Simulation summary

Within GGA-PBEsol, gamma-trititanium pentoxide (under +1.5% shear between [010] and [100]) is found to have an E(ε) − E(0) of 0.564 meV/atom and a τ_shear of 1.099 GPa. hexagonal lithium peroxide (uniaxially strained by +1.5% along [1-100], zero transverse strain) was studied in r2SCAN meta-GGA, where its electron effective mass m* equals 0.93 m₀. CrMo2C2 (R-3m) was studied in HSE06 hybrid DFT, where its electronic DOS in a window of about ±0.2 eV centered on the Fermi energy equals 0.339 states/eV per atom, its spin polarisation near the Fermi level equals -20.62 % and its max. atomic spin moment ms equals 2.380 μB. ZnSnGePAs (P1) was studied in HSE06 hybrid DFT (remark: without LO-TO splitting), where its top zone-centre optical mode equals 337 cm⁻¹. Ta5Cr4Ni (P4/mmm) was studied in GGA-PBEsol, where its electronic DOS in a window of about ±0.2 eV centered on the Fermi energy equals 1.002 states/eV per atom. K4Ag3AuZr2S8 (C2) (ε_[001] = +1.6%, uniaxial) was studied in PET-OMat-S (machine-learned potential), where its longitudinal stress in uniaxial tension (+) or compression (−) equals 0.289 GPa. Within GGA-PBEsol, Sr3TiSiO7 (I4mm) is found to have an electron effective mass m* of 0.56 m₀. CuC2N3 (Cmcm) was studied in DSH, where its computed smallest direct gap equals 5.542 eV. Bi2SbGaSe6 (R3m) was studied in r²SCAN+D3(BJ)-ATM, where its formation enthalpy equals -0.39 eV per atom. Within r2SCAN meta-GGA, TaMn2Ga (P4/mmm) (biaxial ε∥ = +1.2%, (001) plane) (remark: doubtful: it relaxed to a cell whose proportions differ from the given one's by over 8%) is found to have a mean atomic volume of 14.2 Å³/atom. A sheet of As2Se3 was studied in MACE-MPA-0 (machine-learned potential) (remark: without LO-TO splitting), where its top zone-centre optical mode equals 254 cm⁻¹. PuZn2 (P6/mmm) was studied in GGA-PBEsol, where its polycrystalline shear wave velocity equals 2.073 km/s and its Debye temperature (elastic) equals 263.0 K. Ba3Ga2Ge2 (Immm) was studied in r2SCAN meta-GGA, where its Debye temperature (elastic) equals 223.2 K. C10H8N2Te2 (P21/c) was studied in DD-r²SCANH, where its computed smallest direct gap equals 4.163 eV. Within SG4, Ti2Ni3 (Cmcm) (ε_[100] = +3%, uniaxial) is found to have a mean atomic volume of 12.6 Å³/atom. Within GW (G0W0 from PBE), perovskite KZnF3 (Pm-3m) (+1.2% biaxial strain in the (110) plane) is found to have a computed smallest direct gap of 8.910 eV. 3R-silver indium oxide (biaxial ε∥ = -2%, (11-20) plane) was studied in r2SCAN meta-GGA, where its mean atomic volume equals 14.5 Å³/atom. In the lab, unstrained AgInO2 (R-3m) shows a volume of 14.63 Å³/atom (diffraction). Within GGA-PBEsol, RuPt2AgAu4 (R-3m) is found to have a computed bandgap energy of 0.00 eV. Within HSE06 hybrid DFT, As3N5 (C2/c) (at 20 GPa) is found to have a computed bandgap energy of 3.02 eV. As4S3Te3 (Cm) was studied in B3LYP, where its computed bandgap energy equals 1.20 eV. SiTe (C2) (-0.5% uniaxial strain along [100]) was studied in HSE06+D3, where its computed smallest direct gap equals 1.193 eV, its E(ε) − E(0) equals 0.070 meV/atom and its longitudinal stress in uniaxial tension (+) or compression (−) equals -0.143 GPa. Within GGA-PBEsol, In3Y4BN8 (P3m1) (pressure: 5 GPa) is found to have a mean atomic volume of 15.1 Å³/atom. CaLaScCu6 (P6/mmm) was studied in PBEsol+U, where its mean atomic volume equals 17.7 Å³/atom. Within HSE06 hybrid DFT, Mg3ZnSTe3 (R3m) is found to have a computed smallest direct gap of 2.468 eV, a hole effective mass mh* harmonically averaged over directions of 0.449 m₀, a G_VRH of 16.91 GPa, an E_VRH of 44.94 GPa, a second-order elastic constant C11 of 71.65 GPa and a second-order elastic constant C12 of 34.91 GPa. Fe2Ni12InGa (I4/mmm) was studied in PET-OMat-S (machine-learned potential), where its lowest q = 0 optical phonon frequency ν_opt (minus sign if imaginary) equals 102.9 cm⁻¹. TiGeO4 (I-4m2) was studied in r2SCAN meta-GGA, where its energy at which optical absorption first reaches 10 per micrometre equals 3.470 eV, its optical reflectance for 589 nm light equals 15.68 %, its refractive index at 589 nm equals 2.311, its 589 nm extinction coefficient equals 0.000, its refractive index at 193 nm equals 2.301 and its 193 nm extinction coefficient equals 0.679. Cr3Ni (Pm-3n) (biaxial ε∥ = -1%, (001) plane) was studied in MEAM (force field), where its mean atomic volume equals 11.9 Å³/atom. Within SCAN+rVV10, Nb5Ru (P4/mmm) is found to have a computed bandgap energy of 0.00 eV. Sr2CaB6O12 (R-3) was studied in HSE06 hybrid DFT, where its computed smallest direct gap equals 7.199 eV and its optical transition energy (median) equals 13.99 eV. RhCo4Ga5 (P4/mmm) was studied in BEEF-vdW, where its computed bandgap energy equals 0.00 eV. V7Sn (I4/mmm) was studied in r²SCAN+SOC, where its computed bandgap energy equals 0.00 eV. Within vdW-DF-C09, MoGa (Pnma) (remark: doubtful: it includes the strain energy of another functional's geometry) is found to have an energy difference ΔE with respect to the I41/amd phase of -11.25 meV/atom.